Task: estimate the PET-OMAD-S (machine-learned potential) result for Pt4Hg [R-3m].
Answer: mean atomic volume 16 Å³ per atom

Q: What does optB88-vdW give for HfPtSSe3 [P3m1]?
A: The mean atomic volume is 24 Å³ per atom.

Task: estimate the PET-OMAD-S (machine-learned potential) result for Cu2AlGaS4 [I-4].
Answer: mean atomic volume 18 Å³ per atom

Q: What does r²SCAN give for ZrGeO4 [Cmmm] (+1.5% isotropic strain within the (001) plane)?
A: The mean atomic volume is 11 Å³ per atom.
When unstrained ZrGeO4 (I41/a) is measured, the volume is 10.41 Å³/atom (diffraction).

Task: estimate the vdW-DF3-opt1 result for Cd2SiGeN4 [I-4].
Answer: mean atomic volume 12 Å³ per atom

Q: What does PET-OMat-S (machine-learned potential) give for Be2Zn3CdSe2Te4 [C2] (-1% [100] uniaxial strain)?
A: The mean atomic volume is 26 Å³ per atom.

Task: estimate the GGA-PBEsol result for Hf2MnN [Cmcm].
Answer: mean atomic volume 15 Å³ per atom

Task: estimate the MS-B86bl result for HfTaZnGa [I-4m2].
Answer: mean atomic volume 17 Å³ per atom

Task: estimate the GGA-PBEsol result for SrPdF6 [Fm-3m].
Answer: mean atomic volume 20 Å³ per atom

Q: What does r²SCAN give for RbMgInF4 [I4mm]?
A: The mean atomic volume is 17 Å³ per atom.

Q: What does r²SCAN give for In2C3N6 [R-3c]?
A: The mean atomic volume is 14 Å³ per atom.

Task: estimate the r²SCAN result for TiWMo2Si8 [P4/mmm].
Answer: mean atomic volume 14 Å³ per atom